First-principles data

Formula & Space group & Case & Functional & Remark & Result & measured \\
\hline
ZnCdSnO4 & Pmc2_1, #26 & - & DFT-PBEsol & - & mean Zn–neighbor distance (6 nearest neighbors) 2.207 Å & - \\
Mo & Im-3m, #229 & - & DFT-PBE & - & lattice parameter a 3.162 Å; crystallographic density Dx 10.08 g/cm³; average nearest-neighbor distance 2.738 Å; mean Mo–neighbor distance (8 nearest neighbors) 2.738 Å & a = 3.14 Å, density = 10.2 g/cm³ (cubic) \\
TiBr4 & C2/c & S substituting for Br (1-fold site), 4.17% S & DFT (LDA) & - & net spin magnetic moment per cell 1 μB; maximum spin magnetic moment on a single atom 0.328 μB & - \\
wurtzite AlN & P63mc & under +2.4% of biaxial strain in the (0001) plane & HSEsol & - & theoretical widest band gap in the vicinity of the Fermi level 4.978 eV; theoretical E_gap (HOMO-LUMO) 4.978 eV & unstrained AlN (wurtzite, P63mc): band gap = 6.2 eV (300 K, direct) \\
ZB GaAs(110) & - & 6.0 Å film & hybrid DFT (HSE06) & - & electron affinity χ 4.59 eV & electron affinity = 4.07 eV (single crystal, (110) face, photoelectric threshold minus gap) \\
Li3SbO4(100) & I4/mmm, #139 & 8.3 Å film & DFT-PBEsol & - & average nearest-neighbor distance 1.977 Å; z_max − z_min of the slab's atomic positions 6.855 Å; minimum interatomic distance 1.886 Å & - \\
Bi3Sb3Se3Te5S & - & sheet & DFT (LDA) & doubtful & VBM depth below vacuum 5.34 eV & - \\
GaBAl2As2Sb2 & Cm, #8 & - & DFT (LDA) & - & volume per atom 22.7 Å³ per atom & - \\
HgZnSe2 & R3m, #160 & Ga_Hg center, under -1% of biaxial strain in the (0001) plane ({111} on the underlying cubic axes), 14.3% Ga & DFT-PBEsol & - & lattice parameter a 4.108 Å; c lattice constant 20.65 Å; mean dopant-site bond length (CN = 4) 2.438 Å; relative change in volume per atom -0.331 % & - \\
Ti2GeO6 & C2, #5 & - & DFT (LDA) & - & theoretical bandgap 3.75 eV & - \\
Mn2P2As3Cl3 & P31m, #157 & - & vdW-DF-cx & doubtful: it includes the strain energy of another functional's geometry & formation energy from the elements -0.34 eV/atom & - \\
BaSrTi2O6 & P4mm, #99 & V_Ti× center (site 1 of 2), 30-atom cell & PBEsol+U & - & net spin magnetic moment per cell 3.993 μB; maximum spin magnetic moment on a single atom 0.633 μB & - \\
Ge2CSi7 & P1, #1 & - & MACE-MPA-0 (machine-learned potential) & - & volume per atom 18.7 Å³ per atom & - \\
Ge2InSbSe5 & P3m1 & Si substituting for Sb, 1 in 4 & rev-vdW-DF2 & - & lattice parameter a 3.952 Å; c lattice constant 16.43 Å; mean dopant-site bond length (CN = 6) 2.800 Å; relative change in volume per atom -0.993 % & - \\
cubic Mg2Ge & - & Ge_Mg× center, 24-atom cell & DFT (r2SCAN) & - & average outward relaxation of the first-neighbor shell around the defect 0.014 Å; largest host-atom relaxation distance 0.014 Å & - \\
Fe5PtNi4(110) & Pmmm, #47 & 6.3 Å film & DFT (r2SCAN) & doubtful: it includes the strain energy of another functional's geometry & E_surf 2.19 J/m² & - \\
Cs2SiF6(110) & Fm-3m, #225 & 12.5 Å film & DFT (r2SCAN) & - & average nearest-neighbor distance 2.003 Å; z_max − z_min of the slab's atomic positions 11.56 Å; minimum interatomic distance 1.679 Å & - \\
A-type Ce2O3 & - & Cu_i× center, 30-atom cell & DFT-PBEsol & - & net spin magnetic moment per cell 10.99 μB; maximum spin magnetic moment on a single atom 0.871 μB & - \\
Co3PdGeSi3 & R3, #146 & Al_Co center, 16.7% Al & DFT (r2SCAN) & doubtful: the average over energy may be far from the value at the Fermi level itself, and can even change the other way & electronic density of states near the Fermi level (within about 0.4 eV) 0.376 states/eV per atom & - \\
CdSnS3 & R-3, #148 & In_Cd center, 1 in 6 & SevenNet-0 (machine-learned potential) & - & ΔE_sub -0.09 eV & - \\
ZrCuSi2 & P4/nmm, #129 & V_Zr× center, 32-atom cell & DFT-PBEsol & - & average outward relaxation of the first-neighbor shell around the defect -0.056 Å; largest host-atom relaxation distance 0.114 Å & - \\
Ni & - & (0001) film, about 12 Å thick, with Au for the outermost Ni & DFT (LDA) & - & work function Φ 5.37 eV & - \\
ScInN2 & C2/m, #12 & - & DFT-PBEsol & - & frequency of the lowest Γ-point optical mode (negative values denote imaginary frequencies) 112.6 cm⁻¹; mean high-frequency relative permittivity 9.221 & - \\
HfVSi4(010) & Amm2, #38 & 3.6 Å film & DFT-PBE & - & average nearest-neighbor distance 2.455 Å; z_max − z_min of the slab's atomic positions 3.259 Å; minimum interatomic distance 2.364 Å & - \\
MnGa & - & (101) film, about 9 Å thick ({111} on the underlying cubic axes), with Hg for the outermost Ga & DFT-PBE & - & work function Φ 4.53 eV & - \\
scheelite-type CaWO4 & - & - & PET-OMat-S (machine-learned potential) & - & Hill shear modulus 17.96 GPa; modulus of elasticity (Hill average) 49.80 GPa; C11 126.6 GPa; C12 65.19 GPa; C13 42.02 GPa; C33 113.8 GPa & shear modulus = 37.41 GPa (tetragonal, 293 K, Hill average of measured adiabatic single-crystal elastic constants), Young's modulus = 96 GPa, C11 = 146 GPa (tetragonal, single crystal, 298 K), C12 = 61 GPa (scheelite, single crystal, 298 K), C13 = 56.17 GPa (300 K, ultrasound velocities), C33 = 132.4 GPa (1.5 K, ultrasound velocities) \\
InGaS2 & R3m, #160 & - & PBE0@PBE & - & theoretical minimum direct band gap 2.251 eV & - \\
InScAl2O6 & P2_1/c, #14 & - & hybrid DFT (HSE06) & - & theoretical minimum direct band gap 4.263 eV & - \\
TaW2ReSe8 & Pmm2, #25 & vanadium substitutional on tungsten (site 1 of 2), 1 in 4 & DFT-PBE & - & electronic density of states near the Fermi level (within about 0.4 eV) 0.432 states/eV per atom; spin polarisation in the vicinity of the Fermi level 2.72 %; net spin magnetic moment per cell 0.329 μB; maximum spin magnetic moment on a single atom 0.158 μB & - \\
Si3Ge & P3m1, #156 & - & DFT (r2SCAN) & - & formation energy from the elements 0.02 eV/atom & - \\
Fe2CoNi3O8 & R-3m, #166 & - & PET-OMat-S (machine-learned potential) & - & volume per atom 10.3 Å³ per atom & - \\
Al2AsSb & P-4m2, #115 & Sn_As center, 1 in 8 & PBEsol+D3(BJ) & doubtful: it includes the strain energy of another functional's geometry & ΔE_sub 1.63 eV & - \\